{"compound": "Ga5Al3As4Sb4", "space_group": "Cm", "system": "+1% uniaxial strain along [100]", "method": "DFT-LDA", "V/N [Å3/atom]": 25}
{"compound": "titanium orthosilicate (TiSiO4)", "space_group": "P2", "system": "[001] axis strained uniaxially by -3%", "method": "r2SCAN+D3(BJ)", "V/N [Å3/atom]": 14}
{"compound": "Nb3V2N5", "space_group": "R-3m", "system": "at 6 gigapascals", "method": "GGA-PBEsol", "V/N [Å3/atom]": 10}
{"compound": "ordered In0.75Al0.25As", "space_group": "P3m1", "method": "GGA-PBEsol", "V/N [Å3/atom]": 27}
{"compound": "beta-Si3N4", "space_group": "P63/m", "system": "-1.5% uniaxial strain along [0001]", "method": "GFN1-xTB (tight binding)", "V/N [Å3/atom]": 11, "experiment": "unstrained Si3N4 (P63/m): volume = 10.39 Å³/atom (150 K, diffraction)"}
{"compound": "ordered CdSe0.75Te0.25", "space_group": "P3m1", "system": "[0001] axis strained uniaxially by +3%", "method": "PET-OMat-S+D3(BJ) (machine-learned potential)", "V/N [Å3/atom]": 30}
{"compound": "Co2Ni2SiGe3", "space_group": "Pm", "method": "GGA-PBEsol", "V/N [Å3/atom]": 13}
{"compound": "TiNbO4", "space_group": "I-4m2", "method": "GGA-PBE", "V/N [Å3/atom]": 13}
{"compound": "HfTe2", "space_group": "P-3m1", "system": "+2% biaxial strain in the (0001) plane", "method": "rev-vdW-DF2", "V/N [Å3/atom]": 32}
{"compound": "Zn3B2Ge3C2", "space_group": "P-6m2", "method": "GGA-PBEsol", "V/N [Å3/atom]": 13}
{"compound": "Ti3NiSi4", "space_group": "Pm", "system": "+1% (001) biaxial strain", "method": "GGA-PBEsol", "V/N [Å3/atom]": 14}
{"compound": "ordered In0.375Ga0.625Sb", "space_group": "Pm", "system": "[001] axis strained uniaxially by -0.5%", "method": "PET-OMAD-S (machine-learned potential)", "V/N [Å3/atom]": 31}
{"compound": "ordered Sc0.5In0.5N", "space_group": "P4/mmm", "method": "GGA-PBEsol", "V/N [Å3/atom]": 12}
{"compound": "Pt2Sn", "space_group": "P63/mmc", "system": "at 10 gigapascals", "method": "SCAN", "V/N [Å3/atom]": 16}
{"compound": "ordered Si2.5Ge0.5P4", "space_group": "Pm", "method": "PET-OMat-S (machine-learned potential)", "V/N [Å3/atom]": 21}
{"compound": "BaCaHfZrO6", "space_group": "I-4", "method": "GGA-PBEsol", "V/N [Å3/atom]": 14}
{"compound": "GeSiN2O", "space_group": "Cm", "system": "-1.5% (001) biaxial strain", "method": "GGA-PBE", "V/N [Å3/atom]": 13}
{"compound": "SnSi3CGe3", "space_group": "Cm", "method": "PET-MAD-S 1.6 (machine-learned potential)", "V/N [Å3/atom]": 19}
{"compound": "KInP2S7", "space_group": "C2", "system": "-2.25% biaxial strain in the (001) plane", "method": "PET-OMat-S (machine-learned potential)", "V/N [Å3/atom]": 27, "experiment": "unstrained KInP2S7 (C2): volume = 24.74 Å³/atom (diffraction)"}
{"compound": "InGaScAlSe6", "space_group": "R3", "method": "WC", "V/N [Å3/atom]": 23}
{"compound": "potassium lutetium sulfide (KLuS2)", "space_group": "R-3m", "system": "at 2 gigapascals", "method": "MACE-MPA-0 (machine-learned potential)", "V/N [Å3/atom]": 24, "experiment": "KLuS2 (R-3m) at ambient pressure: volume = 24.61 Å³/atom (301 K, diffraction)"}
{"compound": "YCu2Lu", "space_group": "Fm-3m", "method": "GGA-PBEsol", "V/N [Å3/atom]": 19}
{"compound": "AlBN2", "space_group": "Pmc21", "method": "r²SCAN", "V/N [Å3/atom]": 8}
{"compound": "Lu2ScAlO6", "space_group": "P4/mmm", "method": "GGA-PBE", "V/N [Å3/atom]": 11}
{"compound": "Nb5N6", "space_group": "P63/mcm", "system": "-1.5% (11-20) biaxial strain", "method": "PET-OMat-S (machine-learned potential)", "V/N [Å3/atom]": 11, "experiment": "unstrained Nb5N6 (P63/mcm): volume = 11.02 Å³/atom (diffraction)"}
{"compound": "LuScSi2O7", "space_group": "C2", "system": "+0.8% (010) biaxial strain", "method": "GGA-PBEsol", "V/N [Å3/atom]": 12}
{"compound": "GaIn2SbAs2", "space_group": "I-4m2", "method": "PET-MAD-S 1.6+D3(BJ) (machine-learned potential)", "V/N [Å3/atom]": 28}
{"compound": "rutile-type calcium bromide", "space_group": "P42/mnm", "method": "MACE-MPA-0 (machine-learned potential)", "V/N [Å3/atom]": 35, "experiment": "CaBr2 (Pnnm): volume = 32.74 Å³/atom (diffraction)"}
{"compound": "Ga3PAs2", "space_group": "Pmm2", "system": "+3% (100) biaxial strain", "method": "PET-OMat-S (machine-learned potential)", "V/N [Å3/atom]": 24}
{"compound": "SrSc2PbO6", "space_group": "R32", "method": "GGA-PBE", "V/N [Å3/atom]": 14}
{"compound": "Sn2Ge5Si", "space_group": "P3m1", "system": "-0.8% biaxial strain in the (0001) plane", "method": "SevenNet-l3i5 (machine-learned potential)", "V/N [Å3/atom]": 26}
{"compound": "PI3", "space_group": "R-3", "system": "at 4 GPa", "method": "CHGNet 0.3.0+D3(BJ) (machine-learned potential)", "V/N [Å3/atom]": 29}